First-principles data

Compound & Symmetry & System & Theory & Remark & Cell volume per atom [Å³ per atom] & measured \\
\hline
AlB2P3 & P-6m2 & - & PBE+D3(BJ) & - & 15.4 & - \\
Sr2RuSnO6 & I4/m & +1.5% uniaxial strain along [110] & MACE-MPA-0 (machine-learned potential) & not the ground state & 13.3 & - \\
Hf$_{3}$Si$_{2}$ & P4/mbm, #127 & - & SCAN & - & 17.6 & - \\
GaAlAsSb & Pmm2, #25 & [100] axis strained uniaxially by -0.75% & PBEsol & - & 25.7 & - \\
CaNi$_{2}$Si$_{2}$ & I4/mmm, #139 & - & PBEsol & - & 14.9 & - \\
monoclinic GeBiSbTe4 & C2/m & -1% biaxial strain in the (010) plane & PBEsol & - & 29.3 & - \\
Eu$_{12}$Zn$_{6}$Ge & Im$\bar{3}$, #204 & - & PBE+U & - & 33.4 & - \\
MnP-type nickel monosilicide & Pnma, #62 & [010] axis strained uniaxially by +0.5% & AM05 & - & 11.7 & unstrained NiSi (Pnma): volume 12.10 Å³/atom (diffraction) \\
Ti$_{2}$HfO$_{5}$ & Cm, #8 & +1.2% (001) biaxial strain & r2SCAN & - & 11.9 & - \\
FePtPd$_{6}$ & P4/mmm, #123 & - & PBEsol & - & 14.4 & - \\
PbGe$_{7}$ & Pmm2, #25 & - & PET-MAD-S 1.6 (machine-learned potential) & - & 25.3 & - \\
TaCr$_{2}$CN$_{2}$ & Amm2, #38 & - & PBE & - & 9.2 & - \\
Co$_{3}$PtPd$_{8}$Ni$_{4}$ & R3m, #160 & under 16 GPa & EAM (force field) & - & 12.4 & - \\
TlAlSb$_{2}$ & P$\bar{4}$m2, #115 & - & LDA & - & 32.2 & - \\
PbGeSi$_{4}$N$_{8}$ & R3m, #160 & - & PET-OMAD-S (machine-learned potential) & - & 9.7 & - \\
Co7FeNi8 & Fmmm & - & MACE-MPA-0 (machine-learned potential) & - & 11.0 & - \\
RuMoN & P4/nmm, #129 & - & MACE-MPA-0 (machine-learned potential) & doubtful: it relaxed to a cell whose proportions differ from the given one's by over 8% & 11.5 & - \\
B2 NiMn & - & - & LDA & - & 11.3 & volume 13.23 Å³/atom (diffraction) \\
rocksalt zirconium mononitride & Fm$\bar{3}$m, #225 & - & LAK & - & 12.4 & volume 11.99 Å³/atom (diffraction) \\
Co$_{6}$PtNi & P$\bar{6}$m2, #187 & [11$\bar{2}$0] axis strained uniaxially by +1% & EAM (force field) & - & 11.4 & - \\
Nb3MoS8 & Pmm2 & +1% uniaxial strain along [001] & rev-vdW-DF2 & - & 19.1 & - \\
La$_{2}$RuAlO$_{6}$ & P4/mmm, #123 & under 5 GPa & PET-OMat-S (machine-learned potential) & - & 11.5 & - \\
AlInGa2O6 & P-3m1 & -1% biaxial strain in the (0001) plane & PET-MAD-S 1.6 (machine-learned potential) & - & 10.5 & - \\
YH2F & P4/mmm & - & PBE & - & 19.8 & - \\